Computed values

At the PW91 level, NiRu2Al3 [#164] shows a near-Fermi-level density of states (DOS, window half-width ≈ 0.4 eV) of 0.264 states/eV per atom. At the rev-vdW-DF2 level, a two-dimensional structure of SnBiSbTe4 [#160] (2 layers) (remark: doubtful) shows an ionization potential (IP) of 5.03 eV. At the PW91 level, the (111) face of delta-TiH2 (12.8 Å film) (remark: doubtful: it includes the strain energy of another functional's geometry) shows an E_surf of 1.28 J/m^2. According to PBE, Cd6S3TeSe2 [#157] has a harmonic average of the effective mass of holes over crystal directions of 0.213 m0, a G_VRH of 15.30 GPa, a Young's modulus E in the Hill approximation of 41.32 GPa, a maximum zone-centre phonon frequency ω_max of the modelled cell of 246.4 cm⁻¹, a mixing energy relative to Cd2SSe and Cd2STe in the P3m1 structure of -0.489 meV per atom and a VRH Poisson's ratio of 0.350. According to PBEsol+D3, the (11-20) surface of In3AlP4 [P3m1] (4.1 Å film) (remark: doubtful: it includes the strain energy of another functional's geometry) has an E_surf of 0.75 J/m^2. At the PET-MAD-S 1.6 (machine-learned potential) level, Sc5InN6 [C2/m] shows a cell volume per atom of 11.5 Å³ per atom. According to r2SCAN, the (11-20) face of Ti2CoCuSb2 [#160] (6.3 Å film) has an electron work function of 4.36 eV. At the r2SCAN+D3(BJ) level, ZrSnS4 [P2/m] shows a cell volume per atom of 23.0 Å³ per atom. According to MACE-MPA-0 (machine-learned potential), monoclinic Nb6C5 has a cell volume per atom of 12.3 Å³ per atom. As measured, it has a volume of 12.00 Å³/atom (diffraction). According to PBE, the (110) face of stishovite (SiO2) (12.0 Å film) has an electron affinity of 4.00 eV. Measurements on SiO2 (amorphous) find an electron affinity of 0.9 eV (300 K, approximate). According to PBEsol, the (11-20) face of SrMg2Bi2 [#164] (9.6 Å film) has an ionization potential (IP) of 4.08 eV. According to PBEsol, the (010) face of ordered In0.5Ga0.5N [#8] (6.7 Å film) has an electron affinity of 4.64 eV.